Computed values

With r²SCAN+rVV10, we obtain for IrAl31Sb8As24 (R3m) a B0 of 72 GPa.
Calculations on BaAu₂S₂ (I4₁/amd, tetragonal) with r²SCAN+rVV10 yield a ρ of 7.52 g/cm^3, a ΔE vs. competing phases of -37 meV/atom and a cohesive energy of 4.27 eV/atom.
With DFT-PBEsol, we obtain for a (100)-oriented surface of TiNb₇ (I4/mmm, tetragonal) an E_surf of 2.26 J m-2.
With r²SCAN+U, we obtain for Y2Mo3O12 (Pba2) a volume of 16.7 Å³/atom. In the lab, it shows a volume of 16.54 Å³/atom (293 K, diffraction).
With r²SCAN+rVV10, we obtain for LiSn₃ (Pm-3m, cubic) an elongation of the equilibrium morphology of 1, a Wulff shape flatness of 1, a weighted surface energy of the Wulff shape of 0.498 J m-2, a nanoparticle formation energy (size 5 nm) of 0.006 eV/atom and a sphericity of the Wulff shape of 0.97.
With DFT-r2SCAN, we obtain for Ta₂Nb₅Ir (I4/mmm, tetragonal) an E_f of -0.24 eV/atom.
Calculations on Er₂Au (Pnma, orthorhombic) with DFT-r2SCAN yield a B0 of 73 GPa.
Calculations on Ca4Sb2S (I-42d) with r²SCAN+rVV10 yield a volume of 27.9 Å³/atom.
With DFT-r2SCAN, we obtain for ScAsO3 (R3m) an E_f of -2.53 eV/atom.
Calculations on Sb(TeO₃)Cl (Pnma, orthorhombic) with DFT-HSE06 yield a theoretical band-gap energy of 4.48 eV.
Calculations on a (112)-oriented surface of Ga₂SbP (P-4m2, tetragonal) with the study of adsorption in HSE06+D4 (starting from r²SCAN's structures) yield a HSE06+D4 adsorption energy of hydrogen of 0.24 eV.
With DFT-r2SCAN, we obtain for a (0001)-oriented surface of Zr₅Sn₃S (P6₃/mcm, hexagonal) a work function Φ of 3.42 eV.
Calculations on a (110)-oriented surface of Cr (chromium) (Im-3m, cubic) with BEEF-vdW, on RPBE's structures yield an E_ads(H) from BEEF-vdW of -0.72 eV, an E_ads(N) from BEEF-vdW of -1.61 eV and a BEEF-vdW adsorption energy difference (H minus N) of 0.89 eV.
With r²SCAN+rVV10, we obtain for the (101) surface of CuSbTe (C2/m) a work function Φ of 4.78 eV.
With DFT-PBEsol, we obtain for a (210)-oriented surface of MgRu₂Sb (Fm-3m, cubic) an E_surf of 2.02 J m-2.
Calculations on Fe₁₃Ga₃ (Amm2, orthorhombic) with DFT-r2SCAN yield a B0 of 155 GPa.